DFT results

CsMg3CdP3 (Pmm2), on the lattice of CsMg3CdAs3 / r²SCAN / theoretical energy gap: 1.67 eV
Sr8Ir4CoPt3 (R3m, #160) / LDA / DOS within ~0.4 eV of EF: 0.734 states/eV per atom / degree of spin polarisation around EF: -19.40 % / largest local spin magnetic moment μ_spin: 1.282 μ_B
Mn3GaVSe8 (R3m, #160), -0.5% biaxial strain parallel to (0001) / HSE06 (remark: doubtful) / theoretical energy gap: 0.00 eV
C10HgMn2O10 (P-1, #2) / rVV10 / lowest optical-branch frequency at the BZ center (negative for an imaginary mode): 45.92 cm-1
TaPt3 (I4/mmm, #139) / MACE-MPA-0 (machine-learned potential) / average volume per atom: 15.9 A^3/atom [measured: TaPt3 (Pmmn): volume = 15.39 Å³/atom (diffraction)]
Ta3NbRu4 (I4/mmm), -0.8% uniaxial strain along [110] / r²SCAN / DOS within ~0.2 eV of EF: 0.757 states/eV per atom / strain energy per atom: 1.175 meV/atom / uniaxial stress (tension positive): -2.927 GPa
Sn5C4O (Immm, #71), +3% biaxial strain parallel to (001) / r²SCAN / DOS within ~0.2 eV of EF: 0.158 states/eV per atom / strain energy per atom: 24.53 meV/atom / average in-plane normal stress (+ tensile, − compressive): 9.009 GPa
SnSi4O9 (C2, #5), at p = 3 GPa / HSE06 / longest O–X distance (X = first-shell neighbor): 1.843 Å / ΔV/V0: -2.273 %